Task: estimate the DFT-LDA result for 2H-PbI2.
Answer: theoretical smallest direct gap 1.897 eV
When PbI2 (P-3m1) is measured, the band gap is 2.6 eV (300 K).

Task: estimate the GGA-PBEsol result for ordered Ge2.5Si0.5N4 [I-4, tetragonal] (+4.5% shear, axes [100] and [001]).
Answer: theoretical smallest direct gap 1.857 eV

Task: estimate the r2SCAN0 result for SrZrO3 [Pm-3m, cubic] (fixed SrTiO3 cell).
Answer: theoretical smallest direct gap 6.419 eV

Q: What does HSE06@PBE give for SiSe2 [C2, monoclinic] ((001) biaxial strain, ε = +1%)?
A: The theoretical smallest direct gap is 2.463 eV.

Q: What does HSE06@PBE give for rock salt NaI ((110) biaxial strain, ε = +2.4%)?
A: The theoretical smallest direct gap is 4.457 eV.
Experiment gives unstrained NaI (Fm-3m) a band gap of 5.9 eV.

Q: What does B3LYP give for CaMg2Bi2 [P-3m1, trigonal] ([11-20] axis strained uniaxially by -1.5%)?
A: The theoretical smallest direct gap is 1.790 eV.

Task: estimate the GGA-PBEsol result for InAl5As6 [P3m1, trigonal].
Answer: theoretical smallest direct gap 1.060 eV

Q: What does PBE0@PBE give for calcite-type GaBO3 [R-3c] (-1.5% biaxial strain in the (0001) plane)?
A: The theoretical smallest direct gap is 6.580 eV.

Task: estimate the HSE result for ZrTiO4 [Cmmm] (+1.6% biaxial strain in the (100) plane).
Answer: theoretical smallest direct gap 3.643 eV
Measurements on unstrained ZrTiO4 (alloy, Pbcn) find a band gap of 3.65 eV (diffuse reflectance at room temperature).

Task: estimate the HSE result for Cd2TiO4 [Pbam, orthorhombic] (fixed Cd2SnO4 cell).
Answer: theoretical smallest direct gap 2.848 eV

Task: estimate the MS2 result for alpha-GeSe [Pnma] (-1.5% uniaxial strain along [001]).
Answer: theoretical smallest direct gap 0.927 eV
As measured, unstrained GeSe (Pnma) has a smallest direct gap of 1.15 eV (single crystal, room-temperature absorption).

Task: estimate the GGA-PBEsol result for Hf2SnGeO8 [Immm, orthorhombic] ((100) biaxial strain, ε = +1%).
Answer: theoretical smallest direct gap 1.924 eV

Q: What does LAK give for an isolated sheet of ordered GaSe0.75S0.25?
A: The theoretical smallest direct gap is 2.898 eV.

Task: estimate the rev-vdW-DF2 result for ordered Sn0.25Ge0.75Cl2 [P-6m2, hexagonal].
Answer: theoretical smallest direct gap 2.268 eV

Q: What does GLLB-SC give for antiperovskite Ca3NBi [Pm-3m, cubic]?
A: The theoretical smallest direct gap is 1.560 eV.

Task: estimate the r²SCAN result for CsCl-type CsAu [Pm-3m, cubic] ([110] axis strained uniaxially by +1%).
Answer: theoretical smallest direct gap 2.167 eV

Task: estimate the GW (G0W0@PBE) result for cubic BaSnO3 [Pm-3m] (+1% uniaxial strain along [001]).
Answer: theoretical smallest direct gap 2.386 eV
Experiment gives unstrained BaSnO3 (cubic perovskite, Pm-3m) a smallest direct gap of 3.57 eV (single crystal, 300 K, STEM-EELS).

Q: What does HSE06@PBE give for Hf3S4Se2 [P-3m1, trigonal] (ordered, space group P-3m1, 33% unlike pairs)?
A: The theoretical smallest direct gap is 2.315 eV.

Task: estimate the PBE+D3(BJ) result for GaAl2N3 [P63mc].
Answer: theoretical smallest direct gap 3.503 eV
Experimentally, GaAl2N3 (alloy, P63mc) has a band gap of 4.87 eV (film, optical transmittance and reflectance).

Task: estimate the GGA-PBEsol result for 39R-SiC ([0001] axis strained uniaxially by +1.5%).
Answer: theoretical smallest direct gap 2.825 eV
Measurements on unstrained SiC (cubic, F-43m) find a smallest direct gap of 6.0 eV (300 K).

Task: estimate the GGA-PBEsol result for Pb2ZrTiO6 [P4mm, tetragonal] (uniaxially strained by +2% along [100], zero transverse strain).
Answer: theoretical smallest direct gap 2.381 eV

Task: estimate the HSE06@PBE result for 1T-HfSe2 [P-3m1] (+0.8% uniaxial strain along [11-20]).
Answer: theoretical smallest direct gap 2.261 eV
In experiments on unstrained HfSe2 (1T, P-3m1), the smallest direct gap is 2.02 eV (reflectivity).

Q: What does PBE0@PBE give for SnGe2Si3N8 [Pm, monoclinic] ((001) biaxial strain, ε = +2.4%)?
A: The theoretical smallest direct gap is 4.553 eV.

Task: estimate the HSE06@PBE result for an isolated sheet of ordered W0.5Mo0.5Te2 (-0.8% in-plane biaxial strain).
Answer: theoretical smallest direct gap 1.587 eV